Computed values

monoclinic copper scandium oxide in C2/m | PBEsol | volume: 12.6 Å³/atom [measured: CuScO2 (P63/mmc): volume 12.78 Å³/atom (200 K, diffraction)]
Ca2AlTaO6 in Fm-3m | r2SCAN+D3(BJ) | volume: 11.2 Å³/atom
orthorhombic Ti$_2$Ru$_5$Ir in Amm2 | HSEsol | volume: 13.6 Å³/atom
wurtzite GaAs in P63mc, -3% biaxial strain in the (11-20) plane | r2SCAN+D3(BJ)-ATM | volume: 21.6 Å³/atom [measured: unstrained GaAs (F-43m): volume 22.59 Å³/atom (diffraction)]
cubic CdCoNiPb in F$\bar{4}$3m | r2SCAN | volume: 16.3 Å³/atom
orthorhombic BaCaZnAs$_2$ in Cmc2$_1$ | PBEsol | volume: 25.8 Å³/atom
orthorhombic ordered Cd$_{0.75}$Zn$_{0.25}$Te$_{0.75}$S$_{0.25}$ in Pmm2, +1% strain applied along the [001] axis | HSE06 | volume: 31.0 Å³/atom
tetragonal LaRuSi in P4/nmm | HSE06 | volume: 21.6 Å³/atom [measured: volume 20.92 Å³/atom (diffraction)]
tetragonal VPdNi$_2$Ge$_2$ in P4mm | SevenNet-0 (machine-learned potential) | volume: 13.7 Å³/atom
Al4PBiSb2 in P-4m2 | r2SCAN | volume: 27.6 Å³/atom
K2PdSe2 in Cmc21 | MS-B86bl | volume: 29.5 Å³/atom
tetragonal ordered Si$_{0.5}$Ge$_{0.5}$C in P$\bar{4}$m2 | LDA | volume: 10.9 Å³/atom
tetragonal ordered Mg$_{0.2}$Hg$_{0.8}$S$_{0.2}$Te$_{0.8}$ in I$\bar{4}$m2, ε$_{biax}$ = -1.5% in the (001) plane | N12 | volume: 32.5 Å³/atom
tetragonal RuIn$_3$ in P4$_2$/mnm | vdW-DF | volume: 24.7 Å³/atom
Cd2Be2S3Se in R3m, -1.5% uniaxial strain along [1-100] | r2SCAN | volume: 20.2 Å³/atom
orthorhombic SiSO in I2$_1$2$_1$2$_1$ | GAM | volume: 18.8 Å³/atom
orthorhombic Pt$_5$Au in Cmmm | BLYP | volume: 17.1 Å³/atom
monoclinic HfSnSe$_2$Te$_2$ in C2/m, ε$_{biax}$ = +2% in the (100) plane | r2SCAN+D3(BJ) | volume: 29.8 Å³/atom
trigonal RbNaCdF$_6$ in P312 | SCAN+rVV10 | volume: 18.3 Å³/atom
orthorhombic Ti$_6$N in Cmmm | HSE06 | volume: 15.0 Å³/atom
tetragonal niobium oxyphosphate in P4/nmm | PET-OMat-S (machine-learned potential) | volume: 12.7 Å³/atom [measured: NbPO5 (P4/n): volume 11.97 Å³/atom (diffraction)]
orthorhombic Li$_2$CsCl$_3$ in Immm | r2SCAN+SOC | volume: 24.3 Å³/atom
cubic Ba$_3$GeN in Pm$\bar{3}$m | PBEsol | volume: 31.0 Å³/atom
orthorhombic ordered Co$_2$Hf$_{0.5}$Zr$_{0.5}$Ge$_2$ in Cmmm | HSE06 | volume: 14.1 Å³/atom